First-principles data

According to MACE-MPA-0 (machine-learned potential), PdCuSn2 (space group P3m1) has a ΔHf of -0.27 eV per atom. According to GGA-PBE, SiTeO₄ (space group Cmmm) has a B0 of 190 GPa. At the SevenNet-0 (machine-learned potential) level, InCo₄Fe₂Ge (space group R-3m) (remark: without LO-TO splitting) shows a highest phonon wavenumber at q = 0 (without LO–TO splitting) of 235 cm-1. According to Vashishta (force field), quartz (silicon(IV) oxide) (space group P3₁21) has a Hill-averaged shear modulus GH of 27.38 GPa, an aggregate Young's modulus Y (VRH) of 66.37 GPa, an energy per atom referenced to the P3221 structure of 0.00 meV/atom, a ν_VRH of 0.212, an aggregate compressional wave velocity VP of 5.324 km/s and a S-wave velocity of the polycrystalline material of 3.218 km/s. Experiment gives SiO2 (P3121) a shear modulus of 29.47 GPa (quartz, single crystal, for shear mode of quartz microbalance plate, not isotropic average), a Young's modulus of 76 GPa (quartz, single crystal, whisker, along whisker axis), a Poisson's ratio of 0.082 (trigonal, 293 K, polycrystal average from single-crystal data), a longitudinal speed of sound of 6000 m/s (quartz, average over directions) and a transverse speed of sound of 3850 m/s, or 3.85 km/s (quartz, single crystal, 0° Y-cut thickness shear, constant field). At the DFT-LDA level, AgMo (space group Cmmm) shows a DOS within ~0.2 eV of EF of 0.693 states/eV per atom and a mean Fermi velocity ⟨vF⟩ of 5.646 10⁵ m/s. According to GGA-PBEsol, In₄PAs₂Sb (space group Pmm2) (remark: doubtful) has a Debye characteristic temperature from elastic data of 235.1 K. At the r²SCAN level, SiGa (space group P6₃/mmc) (remark: doubtful: it includes the strain energy of another functional's geometry) shows a ΔHf of 0.43 eV per atom. According to GGA-PBEsol, GaInPAs (space group Pmm2) has a S-wave velocity of the polycrystalline material of 2.693 km/s and a Debye characteristic temperature from elastic data of 309.5 K. At the GGA-PBE level, Nb2GeSn (space group P3m1) shows a theoretical density of 7.530 g/cm^3, a mean nearest-neighbour (NN) spacing of 2.841 Å, a cell length a of 3.242 Å, a c-axis lattice parameter of 18.27 Å and an average distance from the Nb site to its 4 nearest neighbors of 2.799 Å. According to r²SCAN, SnC (space group P63mc) (+1% biaxial strain in the (0001) plane) has a harmonic mean of the directional hole effective masses of 0.225 mₑ, an energy relative to the unstrained structure of 3.181 meV/atom and an average in-plane stress (tensile positive) of 3.265 GPa. According to GGA-PBEsol, CdZnS2 (space group Cm) (+1% uniaxial strain along [001]) has a cell volume per atom of 21.8 Å³/atom. At the DFT-LDA level, ordered Ge₀.₅Si₂.₅N₄ (space group I-4) (-0.75% uniaxial strain along [110]) shows a c-axis lattice parameter of 6.544 Å, a theoretical density of 3.976 g/cm^3, a mean nearest-neighbour (NN) spacing of 1.739 Å, a shortest Ge–neighbor distance in the first coordination shell of 1.820 Å, a maximum first-shell bond length around germanium of 1.822 Å and an average strain perpendicular to the loading direction of 0.200 %. At the DFT-LDA level, ReMo₂WS₈ (space group Pmm2) shows a DOS within ~0.4 eV of EF of 0.237 states/eV per atom. According to GGA-PBE, chalcopyrite CuBS₂ has a theoretical density of 4.003 g/cm^3, a mean nearest-neighbour (NN) spacing of 2.039 Å, a cell length a of 5.031 Å, a c-axis lattice parameter of 9.077 Å and an average distance from the Cu site to its 4 nearest neighbors of 2.288 Å. Measurements on it find a = 5.044, c = 8.947 Å (powder X-ray diffraction). At the HSE level, Cr2Te3 (space group R-3) (+3.6% uniaxial strain along [0001]) shows a net magnetization of 0.02 Bohr magnetons per atom. Measurements on unstrained CrTe1.5 (alloy, P-31c) find a saturation moment per atom of 0.72 μB (5 K, magnetisation isotherm). At the GGA-PBEsol level, Nb2C (space group Pnma) (+1.5% biaxial strain in the (001) plane) shows a maximum first-shell bond length around carbon of 2.237 Å and an εzz (z normal to the (001) plane) of -1.023 %. At the GGA-PBE level, copper dichloride (space group P2₁/c) shows a ΔHf of -0.46 eV per atom. In experiments on CuCl2 (C2/m), the formation enthalpy is -220.1 kJ/mol (298 K). According to PET-OMAD-S (machine-learned potential), Ga₂InNAs₂ (space group P3m1) has a cell volume per atom of 20.4 Å³/atom. At the GGA-PBEsol level, Ga3AlN3P (space group P3m1) (+1.5% shear strain between [11-20] and [1-100]) shows a mean nearest-neighbour (NN) spacing of 1.979 Å, a shortest Ga–neighbor distance in the first coordination shell of 1.949 Å and a maximum first-shell bond length around gallium of 2.210 Å. According to PW91, ordered Cs₀.₇₅Rb₀.₂₅ (space group Fm-3m) (+1% biaxial strain in the (111) plane) has a theoretical band gap of 0.00 eV. According to GGA-PBE, SnFeCu₂ (space group Amm2) (at 2 GPa) has a net magnetization of 0.56 Bohr magnetons per atom. According to GGA-PBEsol, TaNbO5 (space group P2/m) (+1.5% shear strain between [001] and [010]) has an average electron effective mass of 0.66 mₑ. At the vdW-DF level, TiZr₂HfS₈ (space group Amm2) (remark: doubtful: it relaxed to a cell whose proportions differ from the given one's by over 8%) shows a cell volume per atom of 25.0 Å³/atom. According to DFT-LDA, zinc-blende boron monophosphide (space group F-43m) (-1.5% biaxial strain in the (001) plane) has a cell volume per atom of 11.1 Å³/atom. Experiment gives unstrained BP (F-43m) a volume of 11.77 Å³/atom (diffraction). At the HSE06@PBE level, strontium nitride hydride (space group R-3m) shows a theoretical lowest direct band-gap energy E_dir of 2.896 eV. According to GGA-PBE, Ni₅Co₃B₄ (space group Amm2) (at 8 GPa) has a DOS within ~0.4 eV of EF of 0.891 states/eV per atom, a spin polarization ratio near the Fermi energy of -17.87 % and a highest spin moment of any atom of 0.583 μB. At the GGA-PBEsol level, ScTaO4 (space group I-4m2) shows a theoretical lowest direct band-gap energy E_dir of 2.962 eV. At the DFT-LDA level, SnNbS₄ (space group P-6m2) shows a ΔHf of -0.87 eV per atom. According to GGA-PBE, Sc3InAlN5 (space group R3m) (remark: without LO-TO splitting) has a highest phonon wavenumber at q = 0 (without LO–TO splitting) of 665 cm-1. According to DFT-LDA, a 2D sheet of cadmium difluoride has a VBM depth below vacuum of 9.02 eV. At the GGA-PBE level, GaSc₂BiN₄ (space group C2/m) shows an average electron effective mass of 0.83 mₑ. According to GGA-PBEsol, ordered Ga₀.₅Al₀.₅As (space group P-4m2) has a B0 of 71 GPa.